First-principles data

TiVMoCo (F-43m); SG4; density of states within about 0.2 eV of the Fermi level 0.652 states/eV per atom; mean Fermi velocity 2.486 10⁵ m/s; shear modulus (Hill average) 100.1 GPa; Young's modulus (Hill average) 259.8 GPa; elastic constant C11 395.1 GPa; elastic constant C12 122.7 GPa
Y<sub>3</sub>PtZn<sub>2</sub> (P-3m1), in the Sc<sub>3</sub>PtZn<sub>2</sub> lattice; SOGGA11; density of states within about 0.2 eV of the Fermi level 0.545 states/eV per atom
TiMoCN (R-3m), in the TiNbCN lattice; DFT-PBEsol; density of states within about 0.2 eV of the Fermi level 0.529 states/eV per atom
V<sub>2</sub>Te (I4/mmm); DFT-PBEsol; density of states within about 0.2 eV of the Fermi level 1.193 states/eV per atom; mean Fermi velocity 2.833 10⁵ m/s; Drude plasma energy (mean over directions) 4.617 eV; Drude plasma energy (in the basal plane) 4.766 eV; resistivity times mean free path, ρλ (in the basal plane) 9.398 10⁻¹⁶ Ω m²
InAl<sub>2</sub> (R-3m); DFT-HSE06; density of states within about 0.2 eV of the Fermi level 0.315 states/eV per atom; shear modulus (Hill average) 10.76 GPa; Young's modulus (Hill average) 29.93 GPa; elastic constant C11 67.81 GPa; elastic constant C12 42.18 GPa; elastic constant C13 30.72 GPa
TiV<sub>3</sub> (P4/nmm); DFT-HSE06; density of states within about 0.2 eV of the Fermi level 1.240 states/eV per atom
Tl<sub>2</sub>SbBi (I-42d); DFT-PBEsol; density of states within about 0.2 eV of the Fermi level 0.188 states/eV per atom
SrCaPtAl (R3m); AM05; density of states within about 0.2 eV of the Fermi level 0.767 states/eV per atom; mean Fermi velocity 4.326 10⁵ m/s; Drude plasma energy (mean over directions) 4.273 eV; Drude plasma energy (in the basal plane) 4.604 eV; Drude plasma energy (along c) 3.519 eV; resistivity times mean free path, ρλ (mean over directions) 15.43 10⁻¹⁶ Ω m²
La2CuAu (Amm2), on the lattice of La2PtAu; DFT-HSE06; density of states within about 0.2 eV of the Fermi level 0.619 states/eV per atom; mean Fermi velocity 3.917 10⁵ m/s
Sc<sub>4</sub>Cu<sub>3</sub> (R-3m), in the Sc<sub>4</sub>Ir<sub>3</sub> lattice; DFT (LDA); density of states within about 0.2 eV of the Fermi level 1.097 states/eV per atom
EuMoCoP<sub>2</sub> (I-4m2); DFT-PBEsol; density of states within about 0.2 eV of the Fermi level 1.050 states/eV per atom; spin polarisation near the Fermi level 34.62 %; shear modulus (Hill average) 58.31 GPa; Young's modulus (Hill average) 143.9 GPa; elastic constant C11 206.4 GPa; elastic constant C12 86.08 GPa
RuCuGa (P4/nmm); MS-B86bl; density of states within about 0.2 eV of the Fermi level 0.596 states/eV per atom
Y3SbSe2 (Immm); HSEsol; density of states within about 0.2 eV of the Fermi level 0.361 states/eV per atom
Sn2S3 (C2/m); TM; density of states within about 0.2 eV of the Fermi level 0.242 states/eV per atom
La<sub>3</sub>YO (Pm-3m), pressurized to 0.5 GPa; DFT-r2SCAN; density of states within about 0.2 eV of the Fermi level 0.787 states/eV per atom
Mg<sub>3</sub>PtZn<sub>3</sub>Ge<sub>2</sub> (P-62m); DFT-HSE06; density of states within about 0.2 eV of the Fermi level 0.234 states/eV per atom; shear modulus (Hill average) 27.66 GPa; Young's modulus (Hill average) 74.09 GPa; elastic constant C11 116.6 GPa; elastic constant C12 46.02 GPa; elastic constant C13 61.78 GPa
Ti4RuPd (P4/mmm); HISS (remark: doubtful: the average over energy may be far from the value at the Fermi level itself, and can even change the other way); density of states within about 0.2 eV of the Fermi level 0.497 states/eV per atom
Hf<sub>2</sub>SnN (R3m); LDA+SOC; density of states within about 0.2 eV of the Fermi level 0.359 states/eV per atom; mean Fermi velocity 6.478 10⁵ m/s
Sn<sub>3</sub>Si<sub>7</sub> (I-4m2), pressurized to 0.5 GPa; DFT-r2SCAN; density of states within about 0.2 eV of the Fermi level 0.116 states/eV per atom
ZrRuNiIn (F-43m); DFT (LDA); density of states within about 0.2 eV of the Fermi level 0.721 states/eV per atom; mean Fermi velocity 3.648 10⁵ m/s
TaN (P-62m), +1.6% biaxial strain in the (0001) plane, other dimensions held; r²SCAN+D3(BJ)+SOC; density of states within about 0.2 eV of the Fermi level 0.091 states/eV per atom; energy relative to the unstrained cell 13.91 meV/atom; mean in-plane stress, positive in tension 12.00 GPa
Pd<sub>4</sub>Sn (Cmmm); vdW-DF; density of states within about 0.2 eV of the Fermi level 0.536 states/eV per atom
Zr<sub>4</sub>CuGaC<sub>2</sub> (P-6m2); rMS-RPBEl; density of states within about 0.2 eV of the Fermi level 0.535 states/eV per atom
Ca4TeSI2 (P2/m), on the lattice of Ba4TeSI2; r²SCAN-L; density of states within about 0.2 eV of the Fermi level 0.560 states/eV per atom
SrIn5 (F-43m); rMS-RPBEl (remark: doubtful); density of states within about 0.2 eV of the Fermi level 0.481 states/eV per atom
Heusler MnCo<sub>2</sub>Ge, uniaxial strain ∥ [111]: -0.8%; DFT-PBEsol; density of states within about 0.2 eV of the Fermi level 0.316 states/eV per atom; mean Fermi velocity 5.106 10⁵ m/s; spin polarisation near the Fermi level 97.44 %; largest spin moment on one atom 2.978 μB; energy relative to the unstrained cell 0.826 meV/atom; uniaxial stress, positive in tension -2.976 GPa; vs observed: unstrained MnCo2Ge (Fm-3m): ordered moment 3.25 μB (for Mn, XMCD)
AgNi<sub>2</sub>In (P6<sub>3</sub>/mmc); r²SCAN+rVV10 (remark: doubtful: the average over energy may be far from the value at the Fermi level itself, and can even change the other way); density of states within about 0.2 eV of the Fermi level 0.613 states/eV per atom
Ni<sub>2</sub>Ag<sub>2</sub>SnSb (P4mm); DFT-r2SCAN (remark: doubtful); density of states within about 0.2 eV of the Fermi level 0.424 states/eV per atom
Lu (P6<sub>3</sub>/mmc), +2% equibiaxial strain in (11-20); rev-vdW-DF2; density of states within about 0.2 eV of the Fermi level 1.744 states/eV per atom; mean Fermi velocity 2.855 10⁵ m/s; energy relative to the unstrained cell 3.768 meV/atom; mean in-plane stress, positive in tension 2.022 GPa
ThCr2Si2-type SrRh<sub>2</sub>As<sub>2</sub>; WC; density of states within about 0.2 eV of the Fermi level 0.643 states/eV per atom
SrMg<sub>2</sub>InSn (I4mm), sheared by +3.6% between the [110] and [001] axes; MS1; density of states within about 0.2 eV of the Fermi level 0.260 states/eV per atom; energy relative to the unstrained cell 3.683 meV/atom; shear stress 1.145 GPa
Hf<sub>2</sub>TaNbGe<sub>2</sub> (Immm), sheared by +3% between the [001] and [010] axes; DFT-r2SCAN; density of states within about 0.2 eV of the Fermi level 0.409 states/eV per atom; energy relative to the unstrained cell 4.260 meV/atom; shear stress 2.486 GPa